First-principles data

LDA (VWN)+SOC gives alpha-elemental tin (+1.6% uniaxial strain along [001]) a N(E) within ~0.2 eV of E_F of 0.108 states/eV per atom.

PET-OMat-S (machine-learned potential) predicts that monoclinic Ag2Cs3KSb2 in Pm (remark: without LO-TO splitting) has a highest Γ-point phonon frequency of 176 cm^-1.

r2SCAN predicts that orthorhombic Ba3O9Ti2Zr in Cmm2 has a lattice constant a of 5.719 Å, a lattice constant b of 17.16 Å, a length of lattice vector c of 4.172 Å, a mass per unit volume of 6.026 g/cm^3, an average nearest-neighbor distance ⟨d_NN⟩ of 2.117 Å and a distance from zirconium to the closest atom in its first coordination shell of 2.070 Å.

BLYP predicts that tetragonal Th2Zn in I4/mcm has a calculated E_g of 0.00 eV.

PBEsol predicts that tetragonal CdGe3Rh in I4mm has an enthalpy of formation of -0.10 eV per atom.

r2SCAN gives CsAg3O2 in P-3m1 a directionally averaged hole effective mass (harmonic mean) of 0.801 mₑ.

LDA predicts that tetragonal CoGe2Ni3Si2 in P4mm (+0.8% uniaxial strain along [001]) has a N(E) within ~0.2 eV of E_F of 0.228 states/eV per atom.

PBE gives rhombohedral Ge2N4Zr in R3m (+3% uniaxial strain along [0001]) a calculated direct band gap of 0.820 eV.

PBE predicts that tetragonal CsIKNO8 in I-4m2 has a calculated E_g of 0.00 eV.

PBE predicts that a sheet of VSSe (-1% biaxial strain in its plane) (remark: doubtful) has an EA of 5.77 eV.

MACE-MPA-0 (machine-learned potential) gives monoclinic B3In3N8Sc2 in Pm (remark: without LO-TO splitting) a highest Γ-point phonon frequency of 948 cm^-1.

rev-vdW-DF2 gives tetragonal Se5TaV in I4mm a N(E) within ~0.2 eV of E_F of 0.693 states/eV per atom.

PBE+U predicts that rhombohedral BaBi2Mn2O8 in R-3 has a highest spin magnetic moment among all atomic sites of 3.030 μB.

GW (G₀W₀@PBE) predicts that rhombohedral Al2AsP in R3m (-3.6% biaxial strain in the (11-20) plane) has a calculated E_g of 1.47 eV.

r2SCAN gives hexagonal GeRu4Si in P-6m2 a magnetic moment of 0.41 μB/atom.

PBEsol gives monoclinic PbSiSn in Cm (on the lattice of SnGeSi) (remark: doubtful) a N(E) within ~0.2 eV of E_F of 0.086 states/eV per atom.

rSCAN gives Te in Pm-3m (-1% biaxial strain in the (001) plane) a N(E) within ~0.2 eV of E_F of 0.537 states/eV per atom, a mean Fermi velocity ⟨v_F⟩ of 16.09 10⁵ m/s, an energy difference ΔE with respect to the unstrained lattice of 2.584 meV/atom and an average of the two in-plane principal stresses (tension taken as positive) of -1.159 GPa.

GLLB-SC predicts that trigonal GaInSSe in P3m1 has a directionally averaged hole effective mass (harmonic mean) of 0.333 mₑ.

PBEsol gives monoclinic AsB6N3P2 in Cm a N(E) within ~0.4 eV of E_F of 0.042 states/eV per atom.

HSE06@PBE gives rhombohedral AlGaN2 in R3m a calculated direct band gap of 4.016 eV.

revPBE predicts that tetragonal MnNi6Pt in P4/mmm has a magnetic moment of 0.98 μB/atom.

r2SCAN gives monoclinic AsIn4P2Sb in Cm (remark: doubtful: the gap is so narrow that the bands may be crossed or inverted) a calculated E_g of 0.14 eV.

PBE+U gives cubic BaMn7O12 in Im-3 a highest spin magnetic moment among all atomic sites of 4.010 μB.

LDA gives trigonal CdH2O2 in P-3m1 (-0.5% uniaxial strain along [0001]) a volume of 9.0 Å³/atom. As measured, unstrained CdH2O2 (Cm) has a volume of 9.85 Å³/atom (diffraction).

HSE06@PBE predicts that orthorhombic GaInN2 in Pmn2_1 (-1% uniaxial strain along [010]) has a calculated direct band gap of 1.315 eV. As measured, In0.5Ga0.5N (alloy, wurtzite, P63mc) has a band gap of 1.75 eV (film, 295 K, optical absorption).

HSE06@PBE gives a nanosheet of Bi4S3Se3 a calculated E_g of 1.86 eV.

PET-MAD-S 1.6 (machine-learned potential) predicts that cubic H3LiPb in Pm-3m (on the lattice of LiBaH3) has a polycrystalline shear modulus in the Voigt-Reuss-Hill approximation of 18.34 GPa, a modulus of elasticity (Hill average) of 43.48 GPa, an elastic modulus C11 of 52.99 GPa, an elastic modulus C12 of 8.05 GPa, an elastic modulus C44 of 16.01 GPa and a Poisson's ratio (Voigt–Reuss–Hill average) of 0.185.

PBEsol gives B11 CuTi (at 1.5 GPa) a volume of 13.7 Å³/atom. In the lab, CuTi (P4/nmm) at ambient pressure shows a volume of 14.22 Å³/atom (diffraction).

PBE gives MgGeO3 in Cm an enthalpy of formation of -1.94 eV per atom. When MgGeO3 (phase not stated) is measured, the formation enthalpy is -1208.3 kJ/mol, or -2.5046 eV/atom (298 K).

LDA gives hexagonal tantalum(IV) telluride in P6_3/mmc a N(E) within ~0.4 eV of E_F of 0.579 states/eV per atom.

GFN1-xTB (tight binding) gives WSSe in P-6m2 (-2% biaxial strain in the (0001) plane) an electron effective mass of 0.56 mₑ.

optB88-vdW gives Zn2SSe in R3m an enthalpy of formation of -0.83 eV per atom.